[r²SCAN] Ba₃Sr₃Ir₃Al₂Ga (space group Cm), uniaxially strained by +0.8% along [010]: average DOS within approximately ±0.4 eV of the Fermi level = 0.771 states/eV per atom, E(ε) − E(0) = 0.326 meV per atom, uniaxial tensile stress (negative in compression) = 0.353 GPa
[MS2] IrRuZnGa (space group F4̄3m): average DOS within approximately ±0.2 eV of the Fermi level = 0.895 states/eV per atom, Fermi velocity averaged over the Fermi surface = 4.538 10⁵ m/s
[rev-vdW-DF2] MnSe (space group P3̄m1), biaxial ε_∥ = +2%, (0001) plane (remark: doubtful: it relaxed to a cell whose proportions differ from the given one's by over 8%): energy at which optical absorption first reaches 10 per micrometre = 1.433 eV, optical reflectivity at a wavelength of 589 nm = 33.05 %, refractive index at 589 nm = 3.318, optical extinction coefficient at a wavelength of 589 nm = 1.085, refractive index at 193 nm = 1.671, optical extinction coefficient at a wavelength of 193 nm = 1.425; vs experimental value: unstrained MnSe (Fm-3m): refractive index = 3.12 (at 589 nm)
[SevenNet-l3i5 (machine-learned potential)] ZnSe (space group P6₃/mmc): atomic volume = 19 Å3/atom; vs experimental value: ZnSe (F-43m): volume = 22.76 Å³/atom (diffraction)
[r2SCAN+D3(BJ)] InGaMgO4 (space group R3m): atomic volume = 12 Å3/atom
[PET-OMAD-S (machine-learned potential)] InB₂P₂Sb (space group P3m1) (remark: without LO-TO splitting): top zone-centre optical mode = 713 cm^-1
[PBEsol] W6CoPtNi4 (space group Amm2), on the lattice of Fe6CoPtNi4: mean nearest-neighbor separation = 2.472 Å, average nearest-neighbor distance at the 12-coordinate W site = 2.518 Å
[PET-MAD-S 1.6 (machine-learned potential)] Cu₂ZnGeSTe₃ (space group Amm2): Voigt–Reuss–Hill shear modulus = 22.15 GPa, modulus of elasticity (Hill average) = 58.61 GPa, max. Γ phonon freq. (computed cell) = 317.9 cm^-1, ΔE vs. Cm order = 32.91 meV per atom, ν_VRH = 0.323, polycrystalline longitudinal elastic wave velocity v_l = 3.875 km s⁻¹
[AM05] Ir₃Pd (space group Pmmn), using the Co₃Pd cell parameters: average DOS within approximately ±0.2 eV of the Fermi level = 1.134 states/eV per atom
[PBEsol] inverse Heusler Mn2CoAl (space group F-43m), +1.8% shear strain between [110] and [001] (remark: doubtful): maximum local spin moment = 2.364 Bohr magnetons, E(ε) − E(0) = 1.793 meV per atom, shear stress τ = 2.847 GPa
[PET-OMAD-S (machine-learned potential)] BaSrRu₂O₆ (space group P6₃/mmc): atomic volume = 13 Å3/atom
[LDA] SeO₄ (space group C2/c) (remark: not the ground state; doubtful: it relaxed to a cell whose proportions differ from the given one's by over 8%): atomic volume = 14 Å3/atom